According to PBE, orthorhombic BC5Li2 [Cmcm, #63] has a ΔE_f of -0.1 eV per atom.
According to r²SCAN, Na6VO5Br [F-43m] has a ΔE_f of -2.0 eV per atom.
At the r²SCAN level, orthorhombic Mg2O4Si [Imma, #74] shows a ΔE_f of -2.9 eV per atom. In the lab, Mg2O4Si (forsterite, Pnma) shows a formation enthalpy of -2176.9 kJ/mol, or -3.2232 eV/atom (298 K).
According to r²SCAN, tetragonal F6LiP [P4_2/mcm, #132] has a ΔE_f of -2.9 eV per atom. Experiment gives F6LiP (R-3) a formation enthalpy of -2296 kJ/mol, or -2.975 eV/atom (298.15 K).